DFT results

C2NbSiTa2 in I4mm | MACE-MPA-0 (machine-learned potential) | lowest Γ-point phonon frequency excluding acoustic modes (imaginary reported as negative): 73.02 cm^-1
AuC2Rb in P4/mmm, -4.5% [001] uniaxial strain, lateral dimensions fixed | r²SCAN (remark: without LO-TO splitting) | highest-frequency Γ mode without LO–TO splitting: 2206 cm^-1; vs observed: unstrained AuC2Rb (P4/mmm): highest zone-centre phonon 1991 cm⁻¹ (powder, Raman)
Fe2PSiY in I4mm | HSE06 | ΔHf: -0.46 eV/atom
OScSe2Y in P4/nmm | MACE-MPA-0 (machine-learned potential) | bulk modulus: 72 GPa